compound	symmetry	case	theory	remark	result	experiment
AgCuI2	P3m1	neutral Cu-on-Ag antisite, 36-atom cell	HSE06	-	calculated maximum gap around the Fermi energy 2.532 eV; calculated HOMO-LUMO gap 2.532 eV	-
Sn2Si3GeN8	Pm	-	HSE06@PBE	-	calculated maximum gap around the Fermi energy 3.398 eV; calculated HOMO-LUMO gap 3.398 eV	-
Li6Cl5Br	P2/m, no. 10	neutral vacant Li site (site 4 of 4), 24 atoms per supercell	MS2	-	calculated maximum gap around the Fermi energy 6.950 eV; calculated HOMO-LUMO gap 0.000 eV	-
AlGa2InP4	P-4m2, no. 115	neutral antisite In on the Ga sublattice, 32 atoms per supercell	HSE06@PBE	-	calculated maximum gap around the Fermi energy 2.092 eV; calculated HOMO-LUMO gap 2.092 eV	-
MoW2S3Se3	-	atomically thin sheet	HSE06	-	calculated maximum gap around the Fermi energy 2.335 eV; calculated HOMO-LUMO gap 2.335 eV	-
BiNaCs2F6	P4/mmm, no. 123	-	PBE+D4	-	calculated maximum gap around the Fermi energy 3.241 eV; calculated HOMO-LUMO gap 3.241 eV	-
HfO2	P42/nmc	neutral Hf vacancy, 24-atom cell	HSE06@PBE	-	calculated maximum gap around the Fermi energy 3.246 eV; calculated HOMO-LUMO gap 1.869 eV; total magnetization of the cell 4 μ_B; largest on-site spin moment 0.434 μ_B	undoped HfO2 (phase not stated): band gap 5.9 eV
GeBiScTe4	-	neutral vacant Te site (next to 3 Ge and 3 Sc) in a sheet, 28 atoms per supercell	HSE06	-	calculated maximum gap around the Fermi energy 1.072 eV; calculated HOMO-LUMO gap 1.072 eV	-
Ga4TeSe3	P3m1, no. 156	substitutional As impurity at the Se site (site 2 of 3), x_As = 16.7%	HSE06	doubtful: the step to a band edge, which was taken from another method's bands, may not hold here	calculated maximum gap around the Fermi energy 0.371 eV	-
Sn3HfO8	Pmmm, no. 47	substitutional Pd impurity at the Sn site (site 2 of 3), site fraction 1/6	mBJ	-	calculated maximum gap around the Fermi energy 2.007 eV; calculated HOMO-LUMO gap 2.007 eV	-
Al2PAs	P-4m2	-	LDA	-	calculated maximum gap around the Fermi energy 1.134 eV; calculated HOMO-LUMO gap 1.134 eV	-
AlFe2BiO6	R3, no. 146	substitutional Pb impurity at the Bi site, site fraction 1/4	HSE06	-	calculated maximum gap around the Fermi energy 2.099 eV; calculated HOMO-LUMO gap 2.099 eV; total magnetization of the cell 3 μ_B; largest on-site spin moment 3.953 μ_B	-
Mo2S3Se	P3m1, no. 156	-	HSE06	-	calculated maximum gap around the Fermi energy 1.237 eV; calculated HOMO-LUMO gap 1.237 eV	Mo2S3Se (alloy, P63/mmc): optical gap 1.79 eV (1 layer, photoluminescence)
Ga5PAs4	Cm, no. 8	-	PBEsol	-	calculated maximum gap around the Fermi energy 0.655 eV; calculated HOMO-LUMO gap 0.655 eV	GaP0.2As0.8 (alloy, F-43m): band gap 1.65 eV (300 K, direct, electroreflectance)
Al2GaInN4	Cm, no. 8	substitutional S impurity at the N site (site 1 of 8), site fraction 1/16	PBEsol	-	calculated maximum gap around the Fermi energy 1.442 eV; calculated HOMO-LUMO gap 0.000 eV	-
BP	R-3m	Ge substituting for P, 3.12% Ge	PBE	-	calculated maximum gap around the Fermi energy 0.665 eV; calculated HOMO-LUMO gap 0.000 eV	undoped BP (adamantine, F-43m): band gap 2.0 eV (300 K)